## MgZnSiO4 (I212121), +4.5% shear strain between [010] and [100]
PBEsol results
electron effective mass m*: 0.37 m0

## AlTaO4 (I41/a)
PBE results
calculated Eg: 3.6 eV

## InGa2Sb3 (R3)
mBJ results
calculated Eg^dir: 0.328 eV

## WReS3Te (P3m1)
PBEsol results
magnetization M: 0.0 μB per atom

## WGe2 (I4/mmm)
PBE+SOC results
density of electronic states g(E) within roughly 0.2 eV on either side of the Fermi level: 0.276 states/eV per atom
average electron speed at the Fermi level: 4.540 10⁵ m/s

## WCoIr (Imma)
vdW-DF-cx results
density of electronic states g(E) within roughly 0.2 eV on either side of the Fermi level: 1.366 states/eV per atom

## Ge3Si (C2/m), uniaxial strain ε = +2% along [001]
LDA results
frequency of the lowest Γ-point optical mode (negative values denote imaginary frequencies): 61.17 cm-1

## WMo3S7Se (P3m1), -1% biaxial strain parallel to (0001)
PBE+D3(BJ) results
a: 3.134 Å
cell length c: 24.45 Å
theoretical density: 6.189 g cm⁻³
mean nearest-neighbour distance: 2.406 Å
shortest bond length from Mo to its first coordination sphere: 2.388 Å
maximum distance from Mo to its first-shell neighbors: 2.509 Å

## TaVN2 (P-6)
PET-OMAD-S (machine-learned potential) results
ΔHf: -1.3 eV atom⁻¹

## HgZn5Te6 (Cm), -2% biaxial strain parallel to (100)
LDA results
harmonic mean of the directional hole effective masses: 0.158 m0

## wurtzite InSb (P63mc)
r2SCAN+D3(BJ) results
V/N: 35 Å^3/atom
measured: InSb (F-43m): volume = 33.98 Å³/atom (diffraction)

## Al2B3N3P2 (Cm), at a pressure of 5 GPa
r2SCAN results
V/N: 10 Å^3/atom